Computed values

RbAl2AsO6 (P-31m) by r²SCAN+rVV10 → bulk modulus 79 GPa
half-Heusler LuNiSb by DFT (PBE) → mean atomic volume 20.6 Å³/atom; vs expt.: volume 20.04 Å³/atom (diffraction)
ordered Sr0.5Ca0.5ZnSi (P-3m1), NSP calculation by r2SCAN meta-GGA → mean atomic volume 22.4 Å³/atom
RbPaS3 (P63/mmc) by r²SCAN+rVV10 → heat of formation -1.76 eV per atom
CaC2 (C2/m) by r2SCAN meta-GGA → heat of formation -0.12 eV per atom; vs expt.: CaC2 (α): formation enthalpy -62.8 kJ/mol, or -0.217 eV/atom (298 K)
Rb2LiCrBr6 (P-3m1) by r²SCAN+rVV10 → heat of formation -1.61 eV per atom
Ac2InSe4Br (Pbam) by r²SCAN+rVV10 → heat of formation -1.86 eV per atom
Ni3Sn-type GdAl3 by r2SCAN meta-GGA → mean atomic volume 19.9 Å³/atom
TlAgSe (P63/mmc) by r²SCAN+rVV10 → ρ_calc 8.47 g/cm3, cohesive energy 3.03 eV per atom, DOS at EF 0.004 per eV per atom; vs expt.: TlAgSe (TiNiSi type, Pnma): density 8.93 g/cm³ (X-ray diffraction)
CsCd2Se3 (P41212) by r²SCAN+rVV10 → O2 uptake by weight in the first reaction step 6.9 %
SrTa2O6 (P63/mcm) by HSE06 hybrid DFT → computed smallest direct band-gap energy Eg,dir 5.99 eV; vs expt.: SrTa2O6 (orthorhombic, Pnma): band gap 4.4 eV
PrMg3Bi4 (P-3m1) by r2SCAN meta-GGA → heat of formation -0.45 eV per atom